DFT results

Calculations on the (0 0 1) surface plane of TaRu₂ [Pnma] with r²SCAN yield a γ_surf of 2.87 J m⁻².
Calculations on Sr₅Bi₃O [I4/mcm] with r2SCAN+rVV10 yield a bulk modulus B of 35 GPa.
Calculations on Hg₂Zn₂TeS₃ [C2] with r2SCAN's bands fitted to HSE06's (with spin-orbit coupling) yield an electronic band gap used (HSE06 hybrid functional, spin-orbit effects included) of 1.26 eV.
With r2SCAN+U, we obtain for GaCrO₃ [C2/c] (remark: without scattering by spins) a κ_L along a at 300 K (BTE, r2SCAN+U) of 17.01 W/(m K), a r2SCAN+U phonon thermal conductivity in the b direction at 300 K from the Boltzmann transport equation of 15.01 W/(m K), a c-axis lattice thermal conductivity at 300 K from the Boltzmann transport equation with r2SCAN+U of 18.31 W/(m K), a maximum directional κ_L at 300 K from the r2SCAN+U phonon Boltzmann transport equation of 18.68 W/(m K) and a directionally averaged isotopically pure lattice thermal conductivity κ_lat at 300 K from the Boltzmann transport equation with r²SCAN+U of 16.53 W/(m K).
With r²SCAN, we obtain for the (011̄5) surface plane of CdZnTeS [R3m] (remark: may be polar) a γ_surf of 0.52 J m⁻².
With Boltzmann equation in r2SCAN+rVV10, we obtain for ordered Mg₀.₂Zn₀.₈Te [I4̄] (temperature: 300) a r²SCAN+rVV10 κ_l,avg at T = 300 K of 14.6 W/(m K), a κ_lat along the lowest-conductivity axis (T = 300 K, BTE, r²SCAN) of 14.10 W/(m K), a lattice thermal conductivity anisotropy ratio κ_max/κ_min at 300 K (BTE, r2SCAN) of 1.06, a mean fractional phonon linewidth at T = 300 K from r²SCAN Boltzmann transport calculations of 1.06 % and a r2SCAN BTE coherent share of κ_lat at 300 K of 0.80 %.
With HSE06, we obtain for Cd₃BeSe₄ [I4̄2m] a lattice thermal conductivity along the most conductive direction at 300 K from the Boltzmann transport equation with HSE06 of 5.83 W/(m K).
With r²SCAN, we obtain for Zr₃NbC [C2/m] a theoretical VBM–CBM gap of 0.00 eV.
Calculations on Cr₂SnSeO₈ [Cmmm] (temperature: 300) with HSE06 yield a τ_4ph⁻¹/τ_tot⁻¹ for heat-carrying phonons at T = 300 K (HSE06, Boltzmann equation) of 4.0 % and a phonon MFP at 50% of cumulative κ_L at 300 K from the HSE06 Boltzmann transport equation of 94.1 nm.
In the lab, CuInTe2 (I-42d) shows a volume of 29.33 Å³/atom (diffraction). With r²SCAN, we obtain for chalcopyrite copper indium telluride a volume per atom of 30.4 Å^3/atom.
Calculations on Sc₂SiTe [R3̄m] with HSE06 yield a ΔE_f of -1.07 eV atom⁻¹.
Calculations on Sc₂CO [R3̄m] with r²SCAN yield a ⟨σ_abs⟩/V over the 400–700 nm band for a small sphere in H₂O of 13.6 μm² per μm³.
As measured, Na2Ti3O7 (P21/m) has a volume of 12.16 Å³/atom (diffraction). With r²SCAN, we obtain for Na2Ti3O7 [P21/m] a volume per atom of 12.1 Å^3/atom.
As measured, Mn3Ir (L12 (AuCu3 type), Pm-3m) has a density of 11070 kg/m³. Calculations on Mn₃Ir [P6₃/mmc] with r²SCAN yield a crystallographic density D_x of 10.49 g/cm³, an E_hull (compound itself excluded from the hull) of 28 meV/atom, a cohesive energy of 4.54 eV atom⁻¹ and a density of states at the Fermi level of 0.51 per eV per atom.
With Ziman's formula (on r2SCAN's electron-phonon coupling, with PBEsol's spin-orbit correction), we obtain for SrAu₃Ga₄ [P4/mmm] a d ln ρ_e-ph/dT at T = 300 K (r2SCAN, SOC-corrected where applicable) of 0.344 % per K.
With r²SCAN, we obtain for BaYZn3GaO7 [P63mc] a volume per atom of 13.8 Å^3/atom.
With isotropic Eliashberg theory in PBEsol, we obtain for BaCa₆Mg₆ [Immm] an isotropic Eliashberg T_c of 0.0 K.
With r²SCAN, we obtain for the (0 0 1) surface plane of BeAl₂S₄ [I4̄2m] a γ_surf of 0.68 J m⁻².
With r2SCAN with the gap of HSE06, with independent particles, we obtain for AgZn₂InS₄ [I4̄2m] a n_max at 1550 nm of 2.41.
When HgTeO3 (phase not stated) is measured, the formation enthalpy is -441.62 kJ/mol, or -0.91542 eV/atom. Calculations on mercury(II) tellurite [P1̄] with r2SCANh yield a ΔE_f of -0.80 eV atom⁻¹.
Calculations on Nd₆RuO₁₂ [R3̄] (gap: own, wavelength: 248, period: 100, width: 30, height: 150) with Meep, on r2SCAN with the gap of VASP's r2SCAN yield a WGP ER (λ = 248 nm) of 9.7 dB and a WGP transmission T (λ = 248 nm) of 71 %.
With BSE on r2SCAN, we obtain for ZnHfN2 [P3m1] a linear dichroism in N K-edge XAS of 2.15 Mb and an E_CBM − E_peak for the first N K-edge XANES peak (BSE) of 0.5 eV.
Calculations on the (112̄0) surface plane of Ra₃Sr₃Sb₂N₂ [P6₃/mmc] with r2SCAN+rVV10 yield a γ_surf of 0.70 J m⁻².
Calculations on Ag₂GeTe₂Se [Cmc2₁] with r2SCAN+rVV10 yield a crystallographic density D_x of 5.98 g/cm³, an E_hull (compound itself excluded from the hull) of 44 meV/atom and a cohesive energy of 3.10 eV atom⁻¹.